Simulation summary

formula  space group  system  theory  remark  result  measured
NbWS4  Pmma  sheet, 2 layers  LDA  -  density of states within about 0.2 eV of the Fermi level 0.468 states/eV per atom  -
Ba2CaF6  P-3m1, no. 164  -  WC  -  electron effective mass 0.49 electron masses  -
Hf2SSe2Te  Pm, no. 6  sheet, 2 layers  r2SCAN+D3(BJ)  -  cleavage energy 0.33 J/m²  -
InAl3As3P  Cm, no. 8  -  PBEsol  -  highest zone-centre vibration of the computed cell 409.6 cm⁻¹; energy of mixing from InAl3P4 and InAl3As4 in the I-42m structure 2.783 meV/atom  -
W2S3Se  P3m1  -  PBE0@PBE  -  theoretical widest gap near the Fermi level 1.992 eV; theoretical gap between filled and empty levels 1.992 eV  -
CdCl2-type CdBr2  -  sheet, 3 layers  HSEsol  -  theoretical band gap 4.10 eV  bulk CdBr2 (R-3m): optical gap 4.96 eV (lowest exciton absorption band)
Ni2GeSi  Pmn2_1, no. 31  (100)-oriented surface, 8.4 Å film  PBEsol  -  density of states within about 0.2 eV of the Fermi level 0.469 states/eV per atom  -
TiHfCN  R3m, no. 160  neutral vacancy on the carbon sublattice (VC), 28-atom cell  rev-vdW-DF2  -  density of states within about 0.4 eV of the Fermi level 0.315 states/eV per atom  -
Zn2SeS  P-4m2, no. 115  -  rSCAN  -  volume 21.0 Å³ per atom  -
MnS  I-4m2  Bi substituting for Mn, 1 in 16  LDA  doubtful: it includes the strain energy of another functional's geometry  substitution energy 1.40 eV  -
Ge3Si7  R3m  P substituting for Ge (site 2 of 3), 1 in 9  PBEsol  doubtful: it includes the strain energy of another functional's geometry  substitution energy 0.23 eV  -
Zn6S5Se  P3m1  -  PBEsol  -  lattice constant a 3.817 Å; lattice constant c 18.74 Å  -
Mo3CrN4  P-6m2, no. 187  (11-20)-oriented surface, 4.2 Å film  LDA  doubtful  work function 4.56 eV  -
rutile VO2  -  (100)-oriented surface, 11.3 Å film  PBEsol  -  work function 5.73 eV  VO2 (P21/c): work function 4.81 eV
Cs2PtBr6  -  (110) film, about 8 Å thick, with F for the outermost Br  HSE06  -  theoretical smallest direct gap 2.905 eV  -
SrCaBa2Zr4O12  I4/mmm, no. 139  -  rigid-ion Morse (force field)  doubtful: the cell and its end members may not have kept one structure  energy of mixing from SrBaZr2O6 and CaBaZr2O6 in the P4/mmm structure 0.405 meV/atom  -
face-centered cubic Ir  -  (001)-oriented surface, 11.5 Å film  PBE  -  density of states within about 0.2 eV of the Fermi level 0.927 states/eV per atom  -
SrBiTe2F  -  sheet  PBEsol  doubtful: the k-mesh, or the interpolation on it, may be too coarse  ionization energy 5.16 eV  -
BiInSe3  C2/m, no. 12  sheet, 2 layers  HSE06@PBE  -  ionization energy 5.91 eV  -
WMo2  P-3m1, no. 164  under +1.2% of biaxial strain in the (0001) plane ({111} on the underlying cubic axes)  WC  -  density of states within about 0.4 eV of the Fermi level 0.615 states/eV per atom  -
InAlPAs  R3m, no. 160  (11-20)-oriented surface, 16.3 Å film  HSE06@PBE  -  theoretical smallest direct gap 1.804 eV  -
Pb4HfTiSn2O12  I4mm, no. 107  -  MACE-MPA-0 (machine-learned potential)  doubtful: the cell and its end members may not have kept one structure  energy of mixing from Pb2TiSnO6 and Pb2HfSnO6 in the P4mm structure 1.076 meV/atom  -
Ga2AlN2As  P3m1, no. 156  substitutional cadmium on the aluminum site (CdAl), 1 in 4  PBE  doubtful: it includes the strain energy of another functional's geometry  substitution energy 1.66 eV  -
In3N2As  P6_3mc, no. 186  -  PBE  -  theoretical gap between filled and empty levels 0.000 eV  -